DFT results

[PBE] Ti2Si3C5 [R3m], neutral Ti-site vacancy (VTi) (site 1 of 2), 40-atom cell, chemical potentials of the pure elements: formation energy E_f = 7.05 eV
[PBE] diamond cubic Si [Fd-3m], (001) surface, 21.7 Å film, hydrogen-capped: E_vac − E_CBM = 3.95 eV
[SevenNet-l3i5 (machine-learned potential)] HfZrTi2N4 [I4/mmm]: C44 = 110.0 GPa
[PBE] SrCaPBr, (110) slab, film thickness ~9 Å, plane indexed on the ordered lattice: E_vac − E_CBM = 2.67 eV
[r2SCAN] Mg2OsH6 [Fm-3m], Li substituting for Mg, 1 in 16: net spin magnetic moment per cell = 1 μ_B, largest local spin magnetic moment μ_spin = 0.183 μ_B
[PBE] zinc-blende gallium(III) antimonide, Pb at the Ga position (PbGa), substituted fraction x = 1/27: a-axis lattice constant = 6.250 Å, mean distance between the dopant and its 4 nearest neighbours = 2.927 Å, per-atom volume change ΔV/V0 = 1.557 %
[PBE] hafnium(IV) silicate [P-421m], (100) slab, 4.5 Å thick (remark: doubtful: it includes the strain energy of another functional's geometry): surface energy γ = 0.15 J/m2
[PBE+D3(BJ)] SnSSe [Pm], sheet, 2 layers: mean nearest-neighbour (NN) spacing = 2.635 Å, vertical distance between the top and bottom atoms = 9.060 Å, average layer spacing d_avg = 5.864 Å
[PET-OMAD-S (machine-learned potential)] Rh3Al [P63/mmc], Cd substituting for Al, 1 in 6: substitutional energy = 2.49 eV
[r²SCAN+rVV10] NbW2MoS8 [P-6m2], neutral S antisite on the W site (SW), 36-atom host supercell: density of states within about 0.4 eV of the Fermi energy = 0.276 states/eV per atom
[vdW-DF-cx] fluorite-type cobalt disilicide [Fm-3m] (remark: doubtful: it includes the strain energy of another functional's geometry): enthalpy of formation = -0.52 eV/atom [lab value: formation enthalpy = -98.7 kJ/mol, or -0.341 eV/atom (powder, 298 K, Knudsen effusion mass spectrometry)]
[LDA] GeSi5 [C2/m], neutral Li interstitial, 36-atom cell: largest host-atom relaxation distance = 0.071 Å
[r²SCAN+SOC] disilver sulfide [P43212], (100) slab, 8.9 Å thick: ionisation energy = 5.67 eV
[PBE] CaZnPI [R3m], neutral P vacancy, 28-atom cell, from the pure elements: formation energy E_f = 3.57 eV
[HSE06@PBE] GeSi2N4 [I-42d], neutral Si antisite on the Ge site (SiGe), 28-atom host supercell: calculated largest energy gap near the Fermi level = 4.657 eV, calculated HOMO-LUMO gap = 4.657 eV
[PBEsol] ordered K0.5Rb0.5MnF3 [Fm-3m] (remark: not the ground state): effective mass of electrons = 0.47 mₑ
[PBE] CrGeTe2 [Pnnm], (100) slab, 10.2 Å thick: calculated VBM–CBM gap = 0.00 eV
[LDA] InGa5Se4S2 [Cm]: directionally averaged hole effective mass (harmonic mean) = 0.208 mₑ
[PBEsol] yttrium orthoniobate [P2/c], (001) slab, 10.6 Å thick: E_vac − E_CBM = 3.75 eV
[MACE-MPA-0 (machine-learned potential)] Zr2TiN3 [P-3m1], (10-10) slab, 5.5 Å thick: surface energy γ = 2.45 J/m2
[HSE06@PBE] bismuth(III) fluoride [Pm-3m]: calculated VBM–CBM gap = 4.10 eV
[MACE-MPA-0+D3(BJ) (machine-learned potential)] ordered AlAs0.5P0.5 [Cm]: volume per atom = 21.4 Å^3/atom
[PBEsol] Li2AgAl [F-43m], (110) slab, 11.0 Å thick: surface energy γ = 0.98 J/m2
[SevenNet-0 (machine-learned potential)] PbSb2Te4 [R-3m], Cl at the Te position (ClTe) (3-fold site), substituted fraction x = 1/16 (remark: doubtful: it includes the strain energy of another functional's geometry): substitutional energy = -0.82 eV